DFT results

Q: What does linear response in PBEsol give for Be2 Pt2 Th1 (I4/mmm, #139)?
A: The λ_ep is 0.42.

Q: What does linear response in r2SCAN give for LiAl3 (P63/mmc)?
A: The λ_ep is 0.47.

Q: What does linear response in PBEsol give for CsCl-type YRh?
A: The λ_ep is 0.12.

Task: estimate the linear response in PBEsol result for Hg3 Mg4 Pb1 (Im-3m, #229).
Answer: λ_ep 0.64

Q: What does linear response in PBEsol give for LiScSiAs (P4/nmm)?
A: The λ_ep is 0.68.

Task: estimate the linear response in PBEsol result for Hg2 K1 Sr1 (P4/mmm, #123).
Answer: λ_ep 0.81

Q: What does linear response in PBEsol give for Sn2 Tc1 (I4/m, #87)?
A: The λ_ep is 0.35.

Task: estimate the linear response in PBEsol result for LuWRe (Imma).
Answer: λ_ep 0.24

Q: What does linear response in PBEsol give for ε-nickel nitride?
A: The λ_ep is 0.26.

Task: estimate the linear response in PBEsol result for P2 Pd2 Sr1 (I4/mmm, #139).
Answer: λ_ep 0.44
Experiment gives it an electron–phonon coupling constant of 0.42 (single crystal, by McMillan's formula).

Q: What does linear response in PBEsol give for Cu3 Li2 Si1 (R-3m, #166)?
A: The λ_ep is 0.42.

Q: What does linear response in PBEsol give for Ag2 Na1 (Fd-3m, #227)?
A: The λ_ep is 0.18.